K2PdC2 (space group P-3m1), C_i×, 30 atoms per supercell / DFT (r2SCAN) / computed widest gap near the Fermi level: 0.691 eV / computed gap between filled and empty levels: 0.302 eV; vs experimental value: K2PdC2 (P-3m1): optical gap 2.55 eV (at the absorption edge's inflection point, at an unstated temperature, by diffuse reflectance, on a powder)
La4MgOS6 (space group P63mc), neutral Mg-on-La antisite (10-fold site), 24-atom cell / PBE+D3 / computed widest gap near the Fermi level: 2.565 eV / computed gap between filled and empty levels: 0.000 eV
MgZnCl4 (space group C2/m), Ga_Zn, 25% Ga-doped / HSE06@PBE / computed widest gap near the Fermi level: 2.969 eV / computed gap between filled and empty levels: 1.039 eV / net spin moment of the cell: 1 μB / largest spin moment on one atom: 0.340 μB
BiSi2NbO8 (space group I-4m2) / hybrid DFT (HSE06) / computed widest gap near the Fermi level: 2.092 eV / computed gap between filled and empty levels: 2.092 eV